First-principles data

[GGA-PBEsol] tungsten nitride (WN) (No. 186), (10-10) surface, thickness t = 5.0 Å (remark: doubtful): D(E) averaged from about 0.4 eV below to about 0.4 eV above EF = 0.800 states/eV per atom
[GGA-PBE] W4Se5Te3 (Cm): computed largest gap near EF = 0.643 eV, computed HOMO-LUMO energy gap ΔEHL = 0.643 eV
[GGA-PBEsol] Mg2SSe (R-3m), (11-20) surface, 3.8 Å film: CBM depth below vacuum = 3.47 eV
[GGA-PBEsol] gold indium oxide (AuInO2) (No. 166): D(E) averaged from about 0.4 eV below to about 0.4 eV above EF = 0.175 states/eV per atom
[rev-vdW-DF2] titanium tantalum silicide (Ti3Ta2Si3) (No. 40), point defect Al_Si (site 3 of 3), 1 in every 12 substituted: D(E) averaged from about 0.4 eV below to about 0.4 eV above EF = 0.749 states/eV per atom
[GGA-PBEsol] gamma-Nb4N3 (No. 139): cell length a = 4.359 Å, c-axis lattice parameter = 8.582 Å, density = 8.425 g/cc, mean distance to the closest neighbouring atom = 2.155 Å, smallest interatomic separation = 2.145 Å; vs expt.: a = 4.386, c = 8.683 Å (γ); NbN0.75 (alloy, γ, I4/mmm): density = 8.32 g/cm³ (pycnometric)
[GGA-PBEsol] Ge2Si3C3Sn2 (No. 8): cell length a = 6.218 Å, b = 3.590 Å, c-axis lattice parameter = 15.03 Å
[MACE-MPA-0 (machine-learned potential)] GaBSb2 (No. 156): formation energy from the elements = 0.26 eV per atom
[rev-vdW-DF2] AlPSe4 (No. 5), point defect Vac_Al^0, supercell size: 36 atoms, reference: pure elements: defect formation enthalpy ΔHf = 3.46 eV
[GGA-PBE] TiGeO4(010) (No. 65), thickness t = 16.3 Å: surface energy γ = 0.83 J/m^2
[HSEsol] stishovite (SiO2) (No. 136), ε_biaxial = +1%, strain plane (001): computed largest gap near EF = 7.284 eV, computed HOMO-LUMO energy gap ΔEHL = 7.284 eV; vs expt.: unstrained SiO2 (P42/mnm): optical gap = 8.75 eV (single crystal, 290 K, optical absorption threshold)
[r²SCAN] tin silicide (SnSi13) (No. 146), point defect B_Si (site 4 of 5), 1 in every 26 substituted: cell length a = 10.20 Å, c-axis lattice parameter = 9.485 Å, mean dopant-site bond length (CN = 4) = 2.122 Å, relative change in mean atomic volume = -3.059 %